Computed values

- tetragonal Co3Cu (#139): TM density of states within about 0.2 eV of the Fermi level 1.045 states/eV per atom, mean Fermi velocity 2.859 10⁵ m/s, spin polarisation near the Fermi level -72.77 %, largest spin moment on one atom 1.817 μB
- tetragonal barium orthogermanate (#139), uniaxial strain ∥ [001]: +1%: DFT-HSE06 mean transverse strain -0.251 %
- Ti2CN4 (P-3m1): DFT-HSE06 theoretical band gap 1.9 eV
- rhombohedral RbGeP (#160): DFT-PBEsol hole mass (harmonic mean over directions) 0.242 m_e, shear modulus (Hill average) 25.71 GPa, Young's modulus (Hill average) 62.93 GPa, elastic constant C11 80.55 GPa, elastic constant C12 21.49 GPa
- orthorhombic IrGe (#62): DFT-r2SCAN energy of formation -0.4 eV per atom [experiment: formation enthalpy = -66.21 kJ/mol (direct synthesis calorimetry)]
- monoclinic BeCu2GeSe2S2 (#5): PBEsol+D3(BJ) theoretical band gap 0.2 eV
- tetragonal Co2Ni2GeTi (#99): AM05 theoretical band gap 0.0 eV
- monoclinic SrZn2AlSi (#5): OFR2 volume 19 Å³ per atom
- trigonal TiMoS3Te (#156): DFT (LDA) density of states within about 0.2 eV of the Fermi level 0.473 states/eV per atom, largest spin moment on one atom 0.000 μB
- trigonal Mo2SSe2Te (#156): r2SCAN+rVV10 lowest optical phonon at the zone centre (negative if imaginary) 23.46 cm⁻¹
- trigonal HgZn3STe3 (#156), ε_biax = +2.4% in the (10-10) plane, all other strains zero: PBEsol+U energy relative to the unstrained cell 10.55 meV/atom, mean in-plane stress, positive in tension 2.562 GPa
- thortveitite-type In2Ge2O7 (C2/m): DFT-HSE06 volume 13 Å³ per atom [experiment: volume = 12.73 Å³/atom (300 K, diffraction)]
- tetragonal LaAu4Ag2 (#139): DFT-r2SCAN resistivity from phonons at 300 K (in the basal plane) 25.90 μΩ cm, resistivity from phonons at 300 K (along c) 27.83 μΩ cm, electron-phonon coupling constant λ 0.448, electrons' mean free path at 300 K 6.455 nm
- BaMnWO6 (P312), +2% uniaxial strain along [11-20]: rMGGAC net moment 0.3 μB per atom
- ramsdellite-type titania, under 20 GPa pressure: DFT (LDA) volume 8 Å³ per atom [experiment: TiO2 (Pnma) at ambient pressure: volume = 11.43 Å³/atom (diffraction)]
- monoclinic BaNa2HfSe3S (#8): DFT-PBEsol bulk modulus 28 GPa